B2 MgSc [Pm-3m] was studied in MACE-MPA-0 (machine-learned potential), where its cell volume per atom equals 23.2 A^3/atom.
zinc blende GaSb [F-43m] was studied in PBE, where its cell volume per atom equals 30.0 A^3/atom.
tetragonal W2Mo [I4/mmm] was studied in PBE, where its cell volume per atom equals 16.0 A^3/atom.
Mg3Lu2Sc [P-3m1] was studied in LDA, where its cell volume per atom equals 23.0 A^3/atom.
Within LDA, alpha-TiPt is found to have a cell volume per atom of 14.8 A^3/atom. In experiments on TiPt (Pm-3m), the volume is 16.26 Å³/atom (diffraction).
In3BN4 [R-3m] was studied in rev-vdW-DF2, where its cell volume per atom equals 11.2 A^3/atom.
Within PBEsol, rock salt YSe [Fm-3m] is found to have a cell volume per atom of 23.0 A^3/atom. Experiment gives it a volume of 23.76 Å³/atom (diffraction).
Within PBEsol, trigonal BaAlSiH [P3m1] (-1.6% axial strain in the [0001] direction) is found to have a cell volume per atom of 20.1 A^3/atom.